Simulation summary

Crystal & Symmetry & System & Method & Calculated band gap [eV] & observed \\
\hline
ordered Cd0.75Zn0.25S0.5Se0.5 & Pmm2 & - & TPSS & 1.03 & - \\
Zr2TaC2N (001) & I4/mmm & thickness t = 20.5 Å & PBEsol & 0.00 & - \\
ordered Sn0.375Si0.625 & P1 & - & AM05 & 0.17 & - \\
WMoTe4 & C2/m & sheet, 2 layers & PBE & 0.92 & - \\
GaAl2P2As (010) & Imm2 & thickness t = 11.7 Å & HSE06@PBE & 1.68 & - \\
MgZn2O3 & Cm & - & PBE+D3(BJ) & 1.44 & MgZn2O3 (alloy, P63mc): band gap 3.99 eV (film, optical transmission) \\
GeSc2Te4 & I-4m2 & - & HSE03 & 0.69 & - \\
CaMg2Sb2 & P-3m1 & (10-11) surface, 7.1 Å film & PBEsol & 1.08 & - \\
wurtzite CdSe & - & - & PBEsol & 0.54 & band gap 1.8 eV (0 K) \\
rock-salt ZnO & Fm-3m & - & HSE06@PBE & 2.49 & ZnO (wurtzite, P63mc): band gap 3.2 eV \\
ordered Mg0.5Cd0.5S (11-20) & P3m1 & thickness t = 6.0 Å & LDA & 2.51 & - \\
Ge2N2O (010) & Cmc2_1 & thickness t = 11.7 Å & HSE06@PBE & 2.88 & - \\
Ti3N2 & R-3c & - & WC & 0.00 & - \\
Ta & Im-3m & (110) surface, 9.3 Å film & RPBE & 0.00 & bulk Ta (Im-3m): band gap 0 eV (a metal, no gap) \\
In3AlGa2P3As3 (010) & Cm & thickness t = 12.2 Å & HSE06@PBE & 1.62 & - \\
ordered GeSe0.5S0.5 & - & free-standing 2D crystal & PBE & 1.31 & - \\